Zn2Ta2O7 in Fd-3m was studied in DFT (PBE), where its cell volume per atom equals 12.4 Å3/atom.

cubic Laves phase Au<sub>2</sub>Bi was studied in PET-OMAD-S (machine-learned potential) (remark: without LO-TO splitting), where its highest-frequency Γ mode without LO–TO splitting equals 188 1/cm.

monoclinic Au<sub>2</sub>InSb in P2<sub>1</sub>/m was studied in DFT (PBE), where its cell volume per atom equals 23.1 Å3/atom.

Within DFT (PBE), tetragonal EuPd<sub>2</sub>PAs in P4mm is found to have a net magnetization of 1.36 μ_B/atom.

NbCrN2 in P-6m2 (on the lattice of NbVN2) was studied in DFT (PBEsol), where its electronic DOS in a window of about ±0.2 eV centered on the Fermi energy equals 0.662 states/eV per atom, its mean magnitude of the group velocity on the Fermi surface equals 2.229 10⁵ m/s, its degree of spin polarisation around E<sub>F</sub> equals 46.90 % and its max. atomic spin moment m<sub>s</sub> equals 0.593 μ_B.

Within DFT (PBEsol), trigonal magnesium germanium nitride in P3m1 (+1.6% equibiaxial strain in (0001), other strain components zero) is found to have a ΔE vs. the undeformed cell of 6.160 meV/atom and an average of the two in-plane principal stresses (tension taken as positive) of 5.137 GPa.

Within DFT (PBE), tetragonal ordered Ga<sub>0.5</sub>In<sub>0.5</sub>N in P4/mmm is found to have a G<sub>H</sub> of 103.3 GPa, an E<sub>VRH</sub> of 258.4 GPa, a C<sub>11</sub> of 333.6 GPa, a C<sub>12</sub> of 53.97 GPa, a C<sub>13</sub> of 127.9 GPa and a C<sub>33</sub> of 266.8 GPa.

orthorhombic In<sub>2</sub>PbP<sub>2</sub> in Cmcm (under uniaxial strain of -0.8% in the [100] direction) was studied in DFT (PBEsol), where its longest In bond length in the first coordination shell equals 3.199 Å and its average lateral strain equals 0.114 %.

tetragonal lanthanum oxytelluride in I4/mmm (using the Gd<sub>2</sub>O<sub>2</sub>Te cell parameters) was studied in DFT (PBEsol), where its mean NN distance equals 2.519 Å and its average nearest-neighbor distance at the 4-coordinate La site equals 2.309 Å.

MgHg7S6Se2 in P3m1 was studied in PET-MAD-S 1.6 (machine-learned potential), where its C<sub>44</sub> equals 11.51 GPa, its isotropic Poisson ratio (VRH) equals 0.380, its longitudinal wave velocity of the polycrystalline aggregate equals 3.183 km/s, its isotropic aggregate V<sub>S</sub> equals 1.401 km/s and its Θ<sub>D</sub> (elastic) equals 157.8 K.

monoclinic yttrium orthoniobate in P2<sub>1</sub> (-3% equibiaxial strain in (001), other strain components zero) was studied in GW (G0W0 from PBE), where its calculated band gap E<sub>g</sub> equals 3.84 eV. As measured, unstrained YNbO4 (C2/c) has an optical gap of 4.3 eV (luminescence excitation spectrum).

A sheet of Cd2AsBr was studied in LDA (VWN), where its calculated band gap E<sub>g</sub> equals 0.00 eV.

rhombohedral InGaO<sub>3</sub> in R3c ([0001] axis strained by +4.5%, remaining dimensions unchanged) was studied in DFT (r2SCAN), where its ΔE vs. the undeformed cell equals 16.81 meV/atom and its longitudinal stress in uniaxial tension (+) or compression (−) equals 10.59 GPa.

CsTmCrO4 in Imm2 was studied in PBE+U, where its cell volume per atom equals 22.4 Å3/atom.

Within PBE+D3(BJ), orthorhombic ordered WS<sub>1.5</sub>Te<sub>0.5</sub> in Imm2 ((010) biaxial strain, ε = +0.8%) is found to have a unit-cell edge length a of 3.260 Å, a lattice parameter b of 25.75 Å, a cell parameter along the c axis of 5.604 Å, a crystallographic density D<sub>x</sub> of 8.351 g/cc, a mean NN distance of 2.463 Å and a minimum first-shell distance around S of 2.397 Å.

Y4HfZrO10 in Amm2 (+2.25% biaxial strain in the (100) plane, other dimensions held) was studied in DFT (PBE), where its conduction-band effective mass equals 0.53 m₀.

cubic MoRu<sub>2</sub>Al in Fm-3m was studied in MACE-MPA-0 (machine-learned potential) (remark: without LO-TO splitting), where its highest-frequency Γ mode without LO–TO splitting equals 295 1/cm.

monoclinic CaMgZnN<sub>2</sub> in P2/c was studied in DFT (PBE), where its cell volume per atom equals 13.0 Å3/atom.

monoclinic BaFeVF<sub>7</sub> in C2 was studied in DFT (r2SCAN), where its max. atomic spin moment m<sub>s</sub> equals 3.780 μ_B.

Within DFT (PBEsol), monoclinic W<sub>3</sub>TiSi<sub>5</sub> in Cm is found to have an electronic DOS in a window of about ±0.2 eV centered on the Fermi energy of 0.235 states/eV per atom.

Within MACE-MPA-0+D3(BJ) (machine-learned potential), trigonal Cd<sub>3</sub>Se<sub>2</sub>Te in P3m1 ((0001) biaxial strain, ε = +1%) is found to have a ΔE vs. the undeformed cell of 1.369 meV/atom and an average of the two in-plane principal stresses (tension taken as positive) of 0.703 GPa.

rhombohedral SnPbGe<sub>2</sub> in R3m was studied in PET-OMAD-S (machine-learned potential), where its formation energy equals 0.16 eV per atom.

MoSi2C3 in P3m1 was studied in WC, where its formation energy equals 0.11 eV per atom.

Within GLLB-SC, trigonal TiSn<sub>3</sub>S<sub>4</sub>Se<sub>4</sub> in P3m1 ((0001) biaxial strain, ε = -1.5%) is found to have a calculated minimum direct band gap of 0.702 eV.

Within DFT (r2SCAN), tetragonal Ti<sub>2</sub>Ta<sub>2</sub>NbCo<sub>5</sub> in P4/mmm (+3% equibiaxial strain in (110), other strain components zero) is found to have an electronic DOS in a window of about ±0.2 eV centered on the Fermi energy of 1.135 states/eV per atom.

Within DFT (PBEsol), a 2D form of carbon (uniaxial ΔL/L<sub>0</sub> = +0.75% along the in-plane direction orthogonal to a shortest lattice vector) is found to have a ΔE vs. the undeformed cell of 1.423 meV/atom and a uniaxial stress as force per unit width (positive for tension) of 2.557 N/m.

Within DFT (LDA), trigonal TaMo<sub>2</sub>CrN<sub>4</sub> in P3m1 (remark: doubtful) is found to have an electronic DOS in a window of about ±0.2 eV centered on the Fermi energy of 0.385 states/eV per atom.

Within DFT (r2SCAN), monoclinic ordered HfTa<sub>0.5</sub>Nb<sub>0.5</sub>C<sub>2</sub> in C2/m ((001) biaxial strain, ε = -3%) is found to have a longest Ta bond length in the first coordination shell of 2.256 Å and an ε<sub>⊥</sub> (normal to the (001) plane) of 1.543 %.

Within DFT (PBEsol), elpasolite (dipotassium sodium aluminum hexafluoride) ((111) biaxial strain, ε = +2%) is found to have a unit-cell edge length a of 8.193 Å, a crystallographic density D<sub>x</sub> of 2.927 g/cc, a mean NN distance of 2.073 Å, a minimum first-shell distance around Na of 2.272 Å, a longest Na bond length in the first coordination shell of 2.272 Å and an ε<sub>⊥</sub> (normal to the (111) plane) of -1.369 %. In experiments on unstrained K2NaAlF6 (Fm-3m), a = 8.116 Å (diffraction). In experiments on unstrained K2NaAlF6 (elpasolite, Fm-3m), the density is 2.99 g/cm³ (measured specific gravity).

Within DFT (LDA), orthorhombic ordered NiGe<sub>0.5</sub>Si<sub>0.5</sub> in Pmc2<sub>1</sub> is found to have a longest Ni bond length in the first coordination shell of 2.704 Å.

Within SevenNet-l3i5 (machine-learned potential), MgZn5O6 in Cm is found to have an incompressibility of 128 GPa.

Within DFT (PBE), CuPt-ordered In<sub>0.5</sub>Ga<sub>0.5</sub>P (external pressure of 3 GPa) is found to have a calculated band gap E<sub>g</sub> of 0.91 eV. As measured, In0.5Ga0.5P (CuPt-ordered, R3m) at ambient pressure has a band gap of 1.85 eV (298 K, ordered alloy, smallest gap observed).